crystal; space group; case; method; remark; result; experiment
NaNiO2; No. 14; (010) slab, 9.0-Å-thick slab; r2SCAN+rVV10; -; largest atomic spin magnetic moment 1.455 Bohr magnetons; -
Y2GeCl2; -; sheet; vdW-DF3-opt1; -; valence band maximum below the vacuum level 4.55 eV; -
Zr4GeC2As; No. 187; -; GGA-PBEsol; -; "DOS near E_F (about ±0.2 eV) 0.366 states/eV per atom; VRH shear modulus G 97.96 GPa; E_Hill 244.6 GPa; elastic constant C11 267.0 GPa; elastic constant C12 90.14 GPa; elastic constant C13 117.1 GPa"; -
Bi2Sb4Se3Te6; No. 8; -; r2SCAN+D3(BJ); -; hole effective mass (harmonic mean over directions) 0.127 m₀; -
LaPtAuSi2; P4/nmm; (100) surface, 8.6 Å film; SCAN+rVV10; -; WF 4.25 eV; -
CaCuPtO4; No. 74; neutral Cu vacancy defect, 28 atoms/cell; LDA+U; -; "M_tot per cell 1.066 Bohr magnetons; largest atomic spin magnetic moment 0.590 Bohr magnetons"; -
Hf2PSe2; No. 166; Nb-on-Hf substitution, site fraction 1/14; HSE06+D3(BJ); -; DOS near E_F (about ±0.4 eV) 0.210 states/eV per atom; -
CrPt4; C2/m; Zn substituting for Pt (site 1 of 2), 1 in 24; PBEsol+DMFT; -; "long-time d-shell moment in the paramagnet (maximum over sites) 3.107 Bohr magnetons; largest instantaneous d-shell magnetic moment 3.461 Bohr magnetons"; -
Ba5NbN4F2; Amm2; O substituting for N (4-fold site), 1 in 16; GGA-PBEsol; -; DOS near E_F (about ±0.4 eV) 0.250 states/eV per atom; -
Cr5Rh; No. 123; -; GGA-PBEsol; doubtful; magnetization M 0.31 μB per atom; -
La2AlSi; No. 38; neutral La vacancy defect (next to 3 Al and 4 Si), supercell size: 48 atoms, reference: pure elements; MS1; doubtful: it includes the strain energy of another functional's geometry; defect formation enthalpy ΔH_f 2.88 eV; -
Al7P2As5; Imm2; -; CAM-B3LYP; -; "calculated max. energy gap near E_F 4.789 eV; calculated energy of the lowest unoccupied state relative to the highest occupied state 4.789 eV"; -
Hf2WSi2; No. 127; (100) slab, 16.5-Å-thick slab; GGA-PBEsol; -; DOS near E_F (about ±0.2 eV) 0.581 states/eV per atom; -
LaAuS2; No. 51; (001) slab, 17.3-Å-thick slab; r2SCAN+rVV10+SOC; -; calculated E_g 0.65 eV; -
HfCo2; No. 227; -; GGA-PBEsol; -; lattice constant a 6.757 angstrom; a = 6.898 Å (diffraction)
YRu2Zn2C; No. 123; Cl-on-C substitution, site fraction 1/4; r²SCAN; -; energy of substitution 0.79 eV; -
Sc2C; P-3m1; P substituting for C, 1 in 9; r²SCAN; -; DOS near E_F (about ±0.4 eV) 0.768 states/eV per atom; -
LiCNS; Pnma; Se substituting for S, 1 in 16; GGA-PBEsol; doubtful: the cell isn't fully relaxed; energy of substitution 0.61 eV; -
Ca6HfSe6S2; No. 139; -; PET-OMAD-S (machine-learned potential); -; "VRH shear modulus G 32.99 GPa; E_Hill 79.78 GPa; highest Gamma-point phonon wavenumber of the calculated cell 272.1 cm^-1; excess enthalpy over a mechanical mixture of Fm-3m Ca6HfS8 and Fm-3m Ca6HfSe8 7.141 meV/atom; polycrystalline Poisson's ratio ν (Hill average) 0.209; longitudinal wave velocity of the polycrystalline aggregate 4.655 km s⁻¹"; -
Pd2Pt8Ag; No. 12; -; EAM (force field); -; "VRH shear modulus G 64.77 GPa; E_Hill 180.1 GPa; highest Gamma-point phonon wavenumber of the calculated cell 184.7 cm^-1; polycrystalline Poisson's ratio ν (Hill average) 0.390; longitudinal wave velocity of the polycrystalline aggregate 4.352 km s⁻¹; polycrystalline transverse sound velocity 1.846 km s⁻¹"; -
FeCo2PtNi4; No. 123; Pd-on-Pt substitution, site fraction 1/4; GGA-PBEsol; -; "DOS near E_F (about ±0.4 eV) 1.155 states/eV per atom; spin polarization around the Fermi energy -60.37 %; M_tot per cell 36.94 Bohr magnetons; largest atomic spin magnetic moment 2.789 Bohr magnetons"; -
RuZn3Cd3; No. 12; -; GGA-PBEsol; -; volume 17.4 Å³/atom; -
RhCuAl2; Cmme; -; r²SCAN; -; "lattice constant a 5.075 angstrom; length of lattice vector b 8.073 angstrom; c 5.144 angstrom; crystal density 6.947 g/cc; ⟨d_NN⟩ 2.543 angstrom; average distance between Rh and its 14 nearest neighbours 2.752 angstrom"; -
V12Ga3Sn; No. 47; neutral Ga vacancy defect (site 1 of 2), 32 atoms/cell; HSE; -; DOS near E_F (about ±0.4 eV) 0.855 states/eV per atom; -